First-principles data

r²SCAN gives a substitutional boron impurity at the germanium site in zinc blende Ge0.5Si0.5 a Bader charge of the B atom (defect charge -1) of -1.18 e. r²SCAN+rVV10//rev-vdW-DF2 gives the reaction Al(Me-amd)(CH3)2* → Al(Me-amd)(CH3)* + CH3* on Al/Ni-terminated NiAl(110) (Me-amd: N,N'-dimethylacetamidinate) (remark: this method puts whole depositions too far uphill) a reaction energy (each species adsorbed separately) of -0.10 eV. HISS gives O vacancy in amorphous In–Zn–O with a cation ratio In:Zn of 1:1 (mean over sites) (remark: a learned potential made the glass; not checked against measurements; only 8 of 28 sites gave a value; in r2SCAN it would probably ionise first at most sites; a larger cell would probably lower r2SCAN's barrier at most sites) a lowest single-hop barrier (charge 0, the vacancy moves) of 2.12 eV. r²SCAN gives V_O defect in the interface region of a-Hf0.5Zr0.5O2 on a-SiO2 (0.3 Å into the amorphous Hf0.5Zr0.5O2 from interface 1, at a site bonded to 1 Si + 1 Zr) (remark: one site in one model; a lower structure may be missing; the same calculation in HSE06 missed its lab check) an effective correlation energy U (charge +1) of -1.46 eV. r²SCAN+rVV10 predicts that the etch step Cl2(g) → Cl (held as an anion, near the surface but with no covalent bond to it) + Cl (on the site's own Ge and its neighbour Ge), with the surface's Ge-Ge parted (the first reaction of Cl2 near the Ge-Ge back bond of (*Ge)2(*GeCl)GeCl) on Ge(100)-(2×1) surface with every surface dimer terminated by one Cl per atom (1.28 nm² cell) (remark: the saddle covers only part of the step) has a Cl-Cl distance at the transition state (a bond that the reaction breaks) of 2.10 Å and a lower bound on the transition state's imaginary frequency of 61 cm-1. r²SCAN ΔSCF predicts that a substitutional phosphorus impurity at the gallium site in wurtzite gallium(III) nitride (P63mc) (charge +2, atom: Ga with 4 N at 1.92 to 2.07 Å, 3.2 Å from the defect) (remark: such values missed their lab check, which had only other elements) has a core-level Ga 2p binding-energy shift (relative to the perfect crystal) of 1.00 eV, an initial-state part of the Ga 2p shift (relative to the perfect crystal) of 1.00 eV and a final-state (screening) part of the Ga 2p shift (relative to the perfect crystal) of 0.00 eV. harmonic transition-state theory on RPBE//rev-vdW-DF2 gives MoO(NH3)Cl3*-to-MoO(HCl)(NH2)Cl2* conversion on Mo/N-terminated beta-Mo2N(001) a log10 of the forward rate constant in s⁻¹ (200 °C) of -0.7, a log10 of the forward rate constant in s⁻¹ (300 °C) of 1.6, a log10 of the forward rate constant in s⁻¹ (400 °C) of 3.1 and a log10 of the backward rate constant in s⁻¹ (300 °C) of 9.6. HSE06 predicts that a Si dangling bond (backed by two Si and one O) with added OH near the interface of La-doped HfO2/SiO2 on Si(001) (0.4 Å into the Si from interface 4, the lower (001) face of Si against SiO2) (remark: one site in one model; the site was built around H, so may be tight; a lower structure may be missing; not checked against measurements) has a binding energy (positive if bound) relative to a free OH radical (charge 0 before and after) of 5.17 eV, a binding energy (positive if bound) relative to a free OH radical (Fermi level at the VBM of Si) of 4.91 eV, a binding energy (positive if bound) relative to a free OH radical (Fermi level at mid-gap of Si) of 5.17 eV and a binding energy (positive if bound) relative to a free OH radical (Fermi level at the CBM of Si) of 5.17 eV. r²SCAN predicts that a Zn atom (bonded to 4 O; 2.98 Å from the defect) (the higher in coupling of 2 such) at an O vacancy (charge 0; the missing O was bonded to 2 In and 2 Zn; nearest metals In at 1.5 Å, Zn at 1.9 Å, In at 2.6 Å, Zn at 3.0 Å and Zn at 3.0 Å) in amorphous In-Zn oxide (In:Zn = 1:2) (remark: such values missed their lab check; a learned potential made the glass; the sign means little, as η is near 1) has a quadrupole coupling C_Q of ⁶⁷Zn of 25.8 MHz and a field-gradient asymmetry η of 1. scalar-relativistic r²SCAN predicts that a two-atom system of uncharged K and Ge in free space (lowest electronic state found) has an energy of the next electron configuration found above the lowest (0.9 Å apart) of 0.33 eV, an energy of the next electron configuration found above the lowest (1.8 Å apart) of 0.85 eV, an energy of the next electron configuration found above the lowest (2 Å apart) of 0.20 eV, an energy of the next electron configuration found above the lowest (2.2 Å apart) of 0.44 eV and an energy of the next electron configuration found above the lowest (2.4 Å apart) of 0.94 eV. harmonic transition-state theory on optB88-vdW//rev-vdW-DF2 gives the reaction RuCl4* + SiH3* → RuCl3* + SiH3Cl* on Ru/Si-terminated CsCl-type RuSi(110) (remark: the same calculation in rev-vdW-DF2 missed its lab check on barriers; the saddle is only one stage's, and another may be higher; DFT didn't follow the whole path) a log10 of the forward rate constant in s⁻¹ (200 °C, per site at unit coverages) of 6.6, a log10 of the forward rate constant in s⁻¹ (300 °C, per site at unit coverages) of 7.7, a log10 of the forward rate constant in s⁻¹ (400 °C, per site at unit coverages) of 8.4 and a log10 of the backward rate constant in s⁻¹ (300 °C, per site at unit coverages) of 5.0. a collision-limit estimate on ωB97M(2)//PBE0-D3(BJ) predicts that the gas-phase reaction Cr(CO)6 → Cr(CO)5 + CO (remark: not checked against measurements) has a log10 of an upper bound on the high-pressure rate constant in s⁻¹ (200 °C) of -1.8, a log10 of an upper bound on the high-pressure rate constant in s⁻¹ (300 °C) of 1.8 and a log10 of an upper bound on the high-pressure rate constant in s⁻¹ (400 °C) of 4.3. dielectric-dependent r²SCAN hybrid on r²SCAN geometries predicts that interstitial H at the C core of the Lomer edge dislocation in SiC (F-43m) (Burgers vector 1/2⟨110⟩, line along ⟨110⟩, glide plane (001), core structure: 5/7 ring, one defect per 12.3 Å of line) (remark: the same calculation in r2SCAN missed its lab check in Si; the crystal between the cell's cores is strongly sheared) has a binding energy to the dislocation (positive if they attract, charge +1) of 1.34 eV. PBE0-D3(BJ) predicts that gaseous YCp3(NCMe) (NCMe: acetonitrile) has a dipole moment of 7.20 D, a HOMO energy of -5.13 eV, a theoretical HOMO-LUMO gap of 4.31 eV, a zero-point energy of 783.9 kJ/mol, a standard entropy at 298 K of 588 J/(mol K) and a harmonic wavenumber of the strongest infrared band of 788 cm-1. B3LYP-D4/C-PCM with 12 explicit outer waters predicts that the SnF2(OH)2²⁻ ion in water solution (seesaw, singlet) has a mean bond length from Sn to F of 2.364 Å, a mean bond length from Sn to hydroxide of 2.127 Å, a number of hydrogen bonds donated to the outer waters of 2 and a number of hydrogen bonds accepted from the outer waters of 7. transition-state theory on rev-vdW-DF2//r²SCAN+rVV10 gives bis(cyclopentadienyl)ruthenium adsorbed on a full inhibitor layer of trimethoxy(propyl)silane (bound by Si(nPr)(OMe)3 + H* → SiC5H13O2* + CH4O; 2.8 per nm²) on amorphous SiO2 with 4.1 OH per nm² (1.45 nm² cell, gas at 10 Pa) (remark: not checked against measurements; one patch of a glass that a learned potential made; the slab has a lower form; with estimated vibrations) a log10 of the equilibrium fractional coverage by the intact molecule, ignoring reactions (250 °C) of -8.5. PBE0-D3(BJ) predicts that the gas-phase reaction BCl3(NHMe2) → BCl3 + HNMe2 has a B-N distance to the leaving ligand in the reactant of 1.625 Å, a total Wiberg-Mayer bond order to the leaving ligand of 0.71, a relaxed force constant of the bond that breaks of 208 N/m, a Bader charge on the leaving ligand in the reactant of 0.09 e and an electronic dissociation energy to unrelaxed fragments of 269 kJ/mol. r²SCAN+rVV10 gives a substitutional zirconium impurity at the indium site in cubic indium(III) arsenide (F-43m) a Bader charge of the Zr atom (defect charge +1) of 1.80 e. r²SCAN predicts that F-decorated O vacancy near the interface of amorphous Al2O3 on amorphous InGaZnO4 (2.0 Å into the amorphous Al2O3 from interface 1) (remark: one site in one model; shallow levels aren't counted) has a stable charge across the gap of amorphous InGaZnO4 of 1 e. RPBE gives cubic Ag2ScAl (Fm-3m) a lattice constant a of 6.679 Å. Experiment gives it a = 6.564 Å (diffraction). r²SCAN + T-matrix predicts that a substitutional scandium impurity in cubic diamond (carbon) (charge +1) (remark: not checked against measurements; rough, as its electronic state depends on the k-points) has a resonant phonon-scattering frequency of 3.9 THz. RPBE on rescaled r²SCAN geometries gives a free-standing (100) nanofilm (thickness 1.24 nm) of cubic Au (gold) (Fm-3m) (6 atomic layers) a density of states at the Fermi level of 0.286 states/(eV atom). scalar-relativistic Hartree-Fock gives a two-atom system of uncharged Cd and Ba in free space (lowest electronic state found, head-on collision, by centre-of-mass energy) (remark: not checked against measurements) a distance of closest approach (at 1 eV) of 2.940 Å, a distance of closest approach (at 3 eV) of 2.473 Å, a distance of closest approach (at 10 eV) of 1.987 Å, a distance of closest approach (at 30 eV) of 1.610 Å, a distance of closest approach (at 100 eV) of 1.266 Å and a distance of closest approach (at 300 eV) of 1.003 Å. r²SCAN gives an O atom (bonded to 2 In, 1 Ga and 1 Zn; 3.91 Å from the defect) at interstitial H (charge +1; as a hydroxyl; nearest metals In at 2.6 Å, In at 2.6 Å, In at 3.0 Å, Ga at 3.0 Å and Zn at 3.3 Å) in InGaZnO4 in a low-density amorphous state at 4.75 g/cm³ (remark: such values missed their lab check; a learned potential made the glass) a quadrupole coupling C_Q of ¹⁷O of -2.94 MHz and a field-gradient asymmetry η of 0.69.